Simulation summary

HfSeH2 in R-3m / r²SCAN+rVV10 / computed lowest direct band-gap energy E_dir: 1.186 eV
ordered ZnSe0.6S0.2Te0.2 in Cm / GW (G₀W₀@HSE06) / computed lowest direct band-gap energy E_dir: 2.557 eV
GeBiTe2Se in C2, +1% equibiaxial strain in (001) / HSE06+D3(BJ) / computed lowest direct band-gap energy E_dir: 0.413 eV / strain energy per atom: 1.471 meV/atom / mean in-plane stress σ∥ (positive = tensile): 0.782 GPa
BaSrSbF in P4/nmm, on the lattice of BaSrBiF / r²SCANh / computed lowest direct band-gap energy E_dir: 1.754 eV
Hf2HgI2Br2 in C2/m / hybrid DFT (HSE06) (remark: doubtful: it relaxed to a cell whose proportions differ from the given one's by over 8%) / computed lowest direct band-gap energy E_dir: 1.377 eV / directional harmonic mean hole mass ⟨1/mh*⟩⁻¹: 1.032 m₀
ordered YSc0.5In0.5N2 in P4/mmm, -0.5% equibiaxial strain in (001) / hybrid DFT (HSE06) / computed lowest direct band-gap energy E_dir: 0.993 eV / strain energy per atom: 0.878 meV/atom / mean in-plane stress σ∥ (positive = tensile): -1.931 GPa
Cs2CdSnBr6 in Fm-3m, on the lattice of Cs2CdSnCl6 / r²SCANh / computed lowest direct band-gap energy E_dir: 2.684 eV
chalcopyrite copper gallium sulfide in I-42d, +1.5% equibiaxial strain in (001) / GW (G₀W₀@HSE06) / computed lowest direct band-gap energy E_dir: 2.077 eV; vs lab value: unstrained CuGaS2 (I-42d): band gap = 2.5 eV (10 K, free-exciton photoluminescence)
ordered Mg0.2Zn0.8O in I4/mmm / hybrid DFT (HSE06) / computed lowest direct band-gap energy E_dir: 4.144 eV; vs lab value: Mg0.2Zn0.8O (alloy, Fm-3m): smallest direct gap = 4.73 eV (film, abstract says band gap)
ordered Ga0.25Al0.75P0.25As0.75 in Cm, -1% equibiaxial strain in (010) / hybrid DFT (HSE06) / computed lowest direct band-gap energy E_dir: 2.431 eV
Cs2TlInCl4 in P2/m / DFT (LDA) / computed lowest direct band-gap energy E_dir: 2.542 eV
ordered Sc0.75In0.25N in I4/mmm / evGW@r²SCAN / computed lowest direct band-gap energy E_dir: 2.067 eV
Mg4ZnCdSe6 in C2/m / vdW-DF2 / computed lowest direct band-gap energy E_dir: 1.144 eV
Na4Be4AsP3 in I4mm, at 9 GPa / evGW@r²SCAN / computed lowest direct band-gap energy E_dir: 2.734 eV
YPSe4 in P-1 / r²SCAN+rVV10 / computed lowest direct band-gap energy E_dir: 1.691 eV
4H-tin disulfide in P6_3mc, +4.5% equibiaxial strain in (0001) / PBEsol+D3 / computed lowest direct band-gap energy E_dir: 0.733 eV; vs lab value: unstrained SnS2 (P-3m1): smallest direct gap = 2.88 eV (optical measurement)